Calculated properties

crystal, symmetry, system, observed, functional, result
trirutile-type magnesium ditantalate, -, "Ru at the Ta position (RuTa), 1 out of 8", -, r2SCAN meta-GGA, "lattice constant a 4.713 angstrom; c lattice constant 9.166 angstrom; doped-site bond distance d_avg, averaged over the 6 nearest neighbours 1.956 angstrom; relative variation of the volume per atom -0.753 %"
Sr6Ca11LuAs12, No. 157, -, -, r2SCAN meta-GGA, lattice constant a 8.289 angstrom; c lattice constant 15.29 angstrom
TiW2Mn, P4/nmm, "Mo substituting for Mn, 25% Mo", -, r2SCAN meta-GGA, "lattice constant a 4.376 angstrom; c lattice constant 6.219 angstrom; doped-site bond distance d_avg, averaged over the 8 nearest neighbours 2.667 angstrom; relative variation of the volume per atom 2.085 %"
KTlSe3, No. 36, "Zn at the Tl position (ZnTl), 1 out of 8", -, r2SCAN meta-GGA, "lattice constant a 7.653 angstrom; b 10.28 angstrom; c lattice constant 7.629 angstrom; doped-site bond distance d_avg, averaged over the 2 nearest neighbours 2.472 angstrom; relative variation of the volume per atom -1.013 %"
MoCu, No. 123, "vanadium at the Mo position, 1 out of 16", -, r2SCAN meta-GGA, "lattice constant a 2.552 angstrom; c lattice constant 4.137 angstrom; doped-site bond distance d_avg, averaged over the 12 nearest neighbours 2.664 angstrom; relative variation of the volume per atom -0.595 %"
Pt2Cu, No. 166, -, -, r2SCAN meta-GGA, lattice constant a 2.710 angstrom; c lattice constant 20.17 angstrom; volumetric mass density 17.62 g cm⁻³; average nearest-neighbor distance 2.637 angstrom; smallest interatomic separation 2.637 angstrom
palmierite-type strontium orthovanadate, -, -, "a = 5.621, c = 20.1 Å (powder X-ray diffraction)", DFT (PBEsol), lattice constant a 5.582 angstrom; c lattice constant 20.05 angstrom
Pt4Se7Te, P3m1, "Cl substituting for Se (site 1 of 7), 1 in 21", -, r2SCAN+D3(BJ), "lattice constant a 3.773 angstrom; c lattice constant 20.87 angstrom; doped-site bond distance d_avg, averaged over the 3 nearest neighbours 2.593 angstrom; relative variation of the volume per atom 0.523 %"